CdO2Zn (space group No. 123), biaxial ε∥ = +3.6%, (100) plane by PBEsol → lowest zone-center optical phonon frequency (negative if imaginary) -169.2 1/cm
CdH2O2 (space group No. 164), uniaxial strain ε = +1.5% along [11-20] by rev-vdW-DF2 → electron band mass 0.31 m₀
In3Ga2P4As (space group R3m) by PBEsol → theoretical bandgap 0.44 eV
BiFe2O6Sc (space group No. 146) by RPBE → highest spin magnetic moment among all atomic sites 3.780 Bohr magnetons
Al2GaN6Sc3 (space group No. 38), biaxial ε∥ = +1.2%, (100) plane by r2SCAN → harmonic average of the effective mass of holes over crystal directions 0.424 m₀, strain-induced change in total energy 3.577 meV/atom, mean in-plane stress σ∥ (positive = tensile) 4.088 GPa
CN3Nb3Ta (space group No. 25) by optB88-vdW → theoretical bandgap 0.00 eV
hexagonal close-packed zirconium by r2SCAN → DOS within ~0.2 eV of EF 0.828 states/eV per atom, average vF 3.820 10⁵ m/s
Ge5N8Si (space group No. 166), biaxial ε∥ = +1.5%, (11-20) plane by PBE → cell length a 5.884 Å, lattice constant c 14.46 Å, crystallographic density Dx 5.840 g/cm3, mean NN distance 1.947 Å, shortest center-to-vertex distance in the Si coordination polyhedron 1.947 Å, distance from silicon to the furthest atom in its first coordination sphere 1.958 Å
C5MoNb2Zr2 (space group No. 166) by PET-OMat-S (machine-learned potential) → lowest zone-center optical phonon frequency (negative if imaginary) 70.99 1/cm
cubic strontium chloride, biaxial ε∥ = -1%, (001) plane by PBEsol → cell volume per atom 27.1 Å3/atom; vs experiment: unstrained SrCl2 (Fm-3m): volume 28.23 Å³/atom (diffraction)
CaMg2Sb2 (space group P-3m1), +1% uniaxial strain along [11-20], other dimensions held by HSE06@PBE → theoretical minimum vertical band gap 1.899 eV
HgLa2 (space group No. 194), with the lattice vectors of La2In by r2SCAN → mean NN distance 3.364 Å, mean distance between the mercury site and the 11 closest atoms 3.565 Å